Calculated properties

Within HSE, MgZnSi2P4 (I-4) is found to have a magnetic moment of 0.00 μB per atom.
Within r²SCAN, the Y-Co compound YCo3 (Cmcm) is found to have a magnetic moment of 1.05 μB per atom. When YCo3 (R-3m) is measured, the net moment is 0.45 μB/atom (by vibrating-sample magnetometry, on a powder).
BaAg2MnV2O8 (P-3) was studied in r2SCAN+U, where its calculated band gap equals 2.56 eV.
Within r2SCAN+DMFT at 600 K with a fixed double counting, Mn3Co4Si (I4/mmm) is found to have a magnetic ions' share of the states at the poorer edge of the gap by DMFT, taken as 0 if there is no gap or a wide band sets it of 0.00 % and a mean lasting moment of the Mn atoms by DMFT of 3.21 μB.